When orthorhombic Sc2WN4 (space group No. 70) is calculated with vdW-DF2, the volume is 13.9 Å³ per atom.

When orthorhombic silicon diselenide (space group No. 20) is calculated with r2SCAN, the volume is 28.7 Å³ per atom. When SiSe2 (Ibam) is measured, the volume is 28.25 Å³/atom (diffraction).